Relaxed structures from a DFT study of W on Si's site in HfSiO4 (I41/amd)

They can include metastable forms and reference structures, such as a clean host or a free molecule. Learned potentials proposed many of the starting structures, and made any amorphous part.

A periodic cell (Hf16O64Si15W, charge -2), relaxed in DD-RSH-CAM with forces of up to 0.24 eV/Å left:
96
Lattice="6.5812 -6.5812 5.9708 6.5812 6.5812 5.9708 -6.5812 -6.5812 5.9708" pbc="T T T"
O 1.201 -1.601 2.627
O -1.221 -1.624 2.661
O 1.724 1.203 2.847
Si 0.004 -1.599 3.717
Hf 3.433 1.654 3.758
O 3.282 -2.834 4.147
O 3.36 -0.43 4.146
O 0.01 -2.785 4.8
O 0.044 -0.367 4.77
Hf -0.007 -5.019 5.229
Si 3.302 -1.632 5.211
O -2.08 -4.852 5.584
O 4.455 -4.907 5.625
O 2.065 1.661 5.586
O -4.467 -5.002 5.678
O 2.077 -4.897 5.652
O 4.485 1.65 5.689
O 2.104 -1.626 6.288
O 4.502 -1.627 6.282
Hf 6.589 -1.635 6.644
Si -3.222 -4.95 6.715
Si 3.276 -4.936 6.725
Hf 0.018 -1.631 6.68
Si 3.226 1.647 6.71
Hf 6.565 4.981 6.681
O 6.606 -3.692 6.926
O 6.378 -6.203 6.954
O 6.571 0.432 7.143
O 6.569 2.841 7.145
O 0.003 -6.068 7.242
O 0.001 -3.666 7.158
O -2.942 -6.181 7.703
O 3.226 -6.156 7.768
O -3.192 -3.721 7.764
O 3.294 -3.74 7.806
O 3.256 0.432 7.775
O 3.239 2.844 7.791
Hf -3.271 -8.19 8.192
Hf 3.273 -8.221 8.191
Si 0.015 -4.845 8.24
Hf 3.332 -1.657 8.202
Si 6.564 1.633 8.221
W 6.689 -4.862 8.466
O -1.212 -8.194 8.617
O 1.222 -8.16 8.615
O 5.399 -1.835 8.568
O 7.82 -1.753 8.597
O -1.202 -1.667 8.608
O 1.23 -1.68 8.607
O 1.198 -4.868 9.322
O -1.157 -4.846 9.347
O 5.342 1.65 9.254
O 7.77 1.653 9.289
O 5.15 -5.177 9.425
Si 6.635 -2.564 9.381
Si 0.005 -8.187 9.658
Si 0.015 -1.667 9.664
Hf 3.292 1.645 9.711
Hf 9.841 1.657 9.738
Hf 3.202 -4.943 9.767
O 3.279 -9.428 10.11
O 3.234 -7.018 10.126
O 3.274 -2.858 10.136
O 9.867 -2.854 10.111
O 3.335 -0.453 10.098
O 9.876 -0.443 10.125
O 0.009 -9.397 10.707
O 0.014 -0.451 10.695
O -0.005 -6.983 10.751
O 0.005 -2.848 10.772
O 6.471 -2.777 10.965
O 6.567 -0.336 10.955
Hf -0.018 -11.54 11.204
Si 3.294 -8.225 11.181
Hf -0.017 -4.91 11.245
Si 3.297 -1.641 11.192
Si 9.855 -1.648 11.188
Hf 6.442 -4.865 11.312
O 2.025 -4.94 11.668
O 4.406 -4.916 11.714
O 4.505 -8.18 12.244
O 2.077 -1.597 12.248
O 2.099 -8.218 12.256
O 4.461 -1.707 12.291
O 8.672 -1.663 12.271
O 11.064 -1.687 12.252
Hf 6.563 -1.505 12.615
Si 3.21 -4.925 12.76
O 6.579 -6.149 13.158
O 6.583 -3.712 13.175
O 3.231 -6.143 13.803
O 3.218 -3.717 13.81
Hf 3.288 -8.234 14.169
Si 6.574 -4.925 14.219
O 5.347 -4.939 15.267
O 7.786 -4.945 15.284

A periodic cell (Hf16O64Si15W, charge -2, net moment 2 μB), relaxed in HSE06 with forces of up to 0.21 eV/Å left:
96
Lattice="6.5812 -6.5812 5.9708 6.5812 6.5812 5.9708 -6.5812 -6.5812 5.9708" pbc="T T T"
O -1.205 -1.586 2.651
O 1.206 -1.586 2.651
Si 0 -1.65 3.74
Hf 3.285 1.636 3.8
O 3.278 -2.854 4.141
O 3.308 -0.432 4.152
O 0 -2.885 4.782
O 0.001 -0.5 4.89
Hf 0 -5.058 5.249
Si 3.282 -1.647 5.211
O -4.488 -4.937 5.594
O 4.488 -4.938 5.594
O -2.091 -4.926 5.674
O 2.091 -4.926 5.674
O 4.521 1.651 5.665
O 2.108 1.649 5.774
O 2.094 -1.658 6.306
O 4.506 -1.611 6.254
Hf 6.582 -1.569 6.587
Si -3.324 -4.936 6.724
Si 3.325 -4.936 6.724
Hf 0 -1.693 6.694
Hf 6.582 4.987 6.669
O 6.581 -6.164 6.844
O 6.581 -3.621 6.752
Si 3.341 1.651 6.777
O 0 -3.717 7.139
O 6.582 0.469 7.11
O 0 -6.124 7.225
O 6.582 2.874 7.161
O -3.331 -6.142 7.802
O 3.332 -6.142 7.803
O -3.37 -3.732 7.807
O 3.371 -3.732 7.807
O 3.348 0.428 7.828
O 3.363 2.867 7.835
Hf -3.294 -8.215 8.199
Hf 3.295 -8.215 8.2
Si 0 -4.892 8.243
W 6.582 -4.765 8.242
Hf 3.336 -1.649 8.201
Si 6.582 1.646 8.228
O -1.239 -8.141 8.578
O 1.24 -8.141 8.577
O -1.228 -1.717 8.597
O 1.229 -1.717 8.597
O 5.365 -1.658 8.557
O 7.798 -1.658 8.557
O -1.218 -4.877 9.308
O 1.219 -4.877 9.307
Si 6.581 -2.523 9.274
O 5.366 1.635 9.294
O 7.797 1.635 9.295
Si 0 -8.15 9.6
O 5.322 -5.15 9.607
O 7.842 -5.149 9.606
Si 0 -1.684 9.645
Hf 3.321 1.64 9.726
Hf 9.842 1.64 9.725
Hf 3.297 -4.945 9.771
O 3.305 -9.435 10.112
O 3.273 -7.013 10.123
O 3.318 -2.867 10.124
O 9.845 -2.868 10.124
O 3.28 -0.442 10.114
O 9.883 -0.442 10.113
O 0 -9.384 10.608
O 0 -0.439 10.638
O 0.001 -6.954 10.717
O 0 -2.853 10.776
O 6.582 -2.879 10.871
O 6.581 -0.389 10.907
Hf 0 -11.51 11.079
Si 3.3 -8.228 11.182
Hf 0 -4.893 11.213
Si 3.293 -1.648 11.187
Si 9.87 -1.648 11.187
Hf 6.582 -4.983 11.321
O 2.061 -4.93 11.635
O 4.474 -4.931 11.745
O 2.076 -8.193 12.225
O 2.067 -1.657 12.246
O 11.096 -1.657 12.246
O 4.488 -8.239 12.276
O 4.467 -1.656 12.286
O 8.696 -1.656 12.286
Hf 6.582 -1.557 12.551
Si 3.24 -4.93 12.748
O 6.582 -3.708 13.133
O 6.582 -6.178 13.158
O 3.234 -6.153 13.798
O 3.218 -3.714 13.806
Hf 3.245 -8.23 14.171
Si 6.582 -4.921 14.18
O 5.344 -4.93 15.221
O 7.819 -4.931 15.221

A periodic cell (Hf16O64Si15W, charge -2, net moment 2 μB), relaxed in DD-RSH-CAM with forces of up to 0.18 eV/Å left:
96
Lattice="6.5812 -6.5812 5.9708 6.5812 6.5812 5.9708 -6.5812 -6.5812 5.9708" pbc="T T T"
O -1.199 -1.588 2.652
O 1.199 -1.589 2.652
Si 0 -1.646 3.737
Hf 3.286 1.634 3.808
O 3.277 -2.846 4.142
O 3.304 -0.439 4.152
O 0 -2.869 4.782
O 0.001 -0.5 4.881
Si 3.282 -1.646 5.209
Hf 0 -5.045 5.258
O -4.477 -4.938 5.599
O 4.477 -4.939 5.598
O -2.096 -4.926 5.675
O 2.096 -4.926 5.675
O 4.516 1.649 5.671
O 2.119 1.643 5.781
O 4.499 -1.611 6.248
O 2.101 -1.657 6.301
Hf 6.582 -1.58 6.572
Si -3.319 -4.937 6.724
Si 3.32 -4.937 6.724
O 6.58 -3.629 6.746
Hf 0 -1.689 6.691
Hf 6.582 4.985 6.662
O 6.581 -6.167 6.833
Si 3.343 1.648 6.781
O 0 -3.719 7.148
O 6.582 0.468 7.114
O 0 -6.109 7.236
O 6.582 2.861 7.161
O -3.333 -6.136 7.801
O 3.334 -6.136 7.801
O -3.365 -3.74 7.804
O 3.366 -3.74 7.803
O 3.353 0.433 7.831
O 3.362 2.858 7.836
Hf -3.293 -8.216 8.198
Hf 3.294 -8.216 8.199
W 6.582 -4.77 8.243
Hf 3.334 -1.652 8.198
Si 6.582 1.64 8.228
Si 0 -4.888 8.251
O 5.367 -1.684 8.544
O 7.797 -1.684 8.544
O -1.233 -8.141 8.578
O 1.234 -8.141 8.578
O -1.219 -1.715 8.594
O 1.219 -1.715 8.594
O -1.211 -4.876 9.313
O 1.212 -4.876 9.313
Si 6.581 -2.519 9.27
O 5.374 1.635 9.293
O 7.789 1.635 9.293
Si 0 -8.149 9.596
O 5.319 -5.118 9.619
O 7.845 -5.115 9.619
Si 0 -1.685 9.642
Hf 3.322 1.64 9.728
Hf 9.841 1.64 9.727
Hf 3.296 -4.947 9.78
O 3.305 -9.428 10.113
O 3.278 -7.02 10.123
O 3.312 -2.861 10.126
O 9.851 -2.861 10.126
O 3.283 -0.452 10.114
O 9.881 -0.452 10.114
O 0 -9.373 10.604
O 0 -0.449 10.633
O 0.001 -6.961 10.713
O 0 -2.847 10.771
O 6.582 -2.867 10.86
O 6.581 -0.37 10.937
Hf 0 -11.514 11.078
Si 3.3 -8.227 11.18
Hf 0.001 -4.894 11.216
Si 3.291 -1.649 11.186
Si 9.872 -1.649 11.187
Hf 6.582 -4.978 11.323
O 2.066 -4.932 11.642
O 4.464 -4.937 11.752
O 2.083 -8.193 12.219
O 2.073 -1.657 12.244
O 11.09 -1.657 12.244
O 4.481 -8.238 12.271
O 4.459 -1.656 12.282
O 8.704 -1.655 12.282
Hf 6.581 -1.55 12.55
Si 3.239 -4.933 12.752
O 6.582 -3.722 13.13
O 6.582 -6.17 13.154
O 3.229 -6.148 13.801
O 3.22 -3.723 13.807
Hf 3.248 -8.234 14.167
Si 6.582 -4.923 14.18
O 5.353 -4.932 15.221
O 7.81 -4.932 15.221
